As measured, Ca3SnO (Pm-3m) has a volume of 22.59 Å³/atom (diffraction). At the vdW-DF2 level, antiperovskite Ca3SnO shows a volume of 23.5 Å³/atom. As measured, HgF2 (Fm-3m) has a volume of 14.17 Å³/atom (diffraction). At the r2SCAN+D3(BJ) level, fluorite-type HgF2 shows a volume of 14.2 Å³/atom. According to DFT (LDA), orthorhombic In4As3Sb (Amm2, No. 38) has a volume of 29.2 Å³/atom. According to DFT-PBEsol, orthorhombic WRhPt (Imm2, No. 44) has a volume of 14.5 Å³/atom. According to DFT-HSE06, tetragonal Y2ZnAlC (P4/mmm, No. 123) has a volume of 19.4 Å³/atom. According to DFT (LDA), CuPt-ordered Ga2AsSb (-1.5% biaxial strain in the (0001) plane) has a volume of 24.5 Å³/atom. According to DFT-r2SCAN, orthorhombic Sr2Mg3O5 (Immm, No. 71) (-0.8% uniaxial strain along [001]) has a volume of 12.9 Å³/atom. According to BEEF-vdW, orthorhombic Sr2ZnO3 (Immm, No. 71) has a volume of 15.7 Å³/atom. At the DFT-HSE06 level, Mg2CuAl (Amm2) shows a volume of 17.8 Å³/atom. At the MACE-MPA-0 (machine-learned potential) level, tetragonal La2Cr4Si3GeC2 (I4mm, No. 107) shows a volume of 14.9 Å³/atom. At the BEEF-vdW level, TiMnPt2 (I4/mmm) shows a volume of 15.2 Å³/atom. At the r2SCAN+SOC level, trigonal Mg2Zn4S5Te (P3, No. 143) shows a volume of 22.0 Å³/atom. Experiment gives unstrained CuInS2 (I-42d) a volume of 21.22 Å³/atom (diffraction). At the HISS level, CuAu-ordered CuInS2 (+0.5% biaxial strain in the (001) plane) shows a volume of 21.3 Å³/atom. As measured, BAs (F-43m) has a volume of 13.63 Å³/atom (diffraction). According to PET-MAD-S 1.6 (machine-learned potential), cubic BAs has a volume of 13.7 Å³/atom. According to SevenNet-l3i5 (machine-learned potential), NbSn (P213) has a volume of 20.4 Å³/atom. According to MACE-MPA-0 (machine-learned potential), orthorhombic In2Ga3N2As3 (Imm2, No. 44) (remark: doubtful: it relaxed to a cell whose proportions differ from the given one's by over 8%) has a volume of 20.0 Å³/atom. At the PET-OMAD-S (machine-learned potential) level, Ti2Mo3WC3 (P3m1) shows a volume of 12.3 Å³/atom. At the DFT-PBEsol level, thenardite-type Cd2SiO4 shows a volume of 12.5 Å³/atom. According to PET-OMAD-S+D3(BJ) (machine-learned potential), rhombohedral HfZrSnS6 (R3, No. 146) (at 2 GPa) has a volume of 19.9 Å³/atom. At the DFT-r2SCAN level, monoclinic BaAsBS4 (C2/m, No. 12) shows a volume of 25.7 Å³/atom. At the DFT-HSE06 level, cubic Sr2LuBiO6 (Fm-3m, No. 225) shows a volume of 14.9 Å³/atom. At the DFT-PBEsol level, tetragonal PdAl2 (I4/mmm, No. 139) shows a volume of 14.9 Å³/atom. At the HSE12 level, Fe3GaSi2 (P6/mmm) shows a volume of 14.3 Å³/atom. At the DFT (LDA) level, V2CGe MAX phase (at 9 GPa) shows a volume of 10.8 Å³/atom. At the EAM (force field) level, rhombohedral ZrTaFeAl3 (R3m, No. 160) (remark: doubtful: it relaxed to a cell whose proportions differ from the given one's by over 8%) shows a volume of 16.5 Å³/atom. According to PET-OMAD-S (machine-learned potential), half-Heusler TiIrSb (F-43m) has a volume of 19.1 Å³/atom. At the r2SCAN+rVV10 level, hexagonal Ge2Bi2Te5 (P-3m1) shows a volume of 31.1 Å³/atom. At the DFT-PBEsol level, Si4Ge3Sn (Pm) shows a volume of 22.6 Å³/atom. According to DFT-PBEsol, tetragonal CaGeN (P4/nmm, No. 129) has a volume of 15.6 Å³/atom. At the HISS level, InGa3As4 (Pmm2) shows a volume of 23.7 Å³/atom. According to r2SCAN+rVV10, tetragonal Rh2PtInB (P4/mmm, No. 123) has a volume of 14.1 Å³/atom. In the lab, Mg2Y (P63/mmc) shows a volume of 25.65 Å³/atom (diffraction). At the DFT-r2SCAN level, cubic Mg2Y (Fd-3m, No. 227) shows a volume of 26.0 Å³/atom.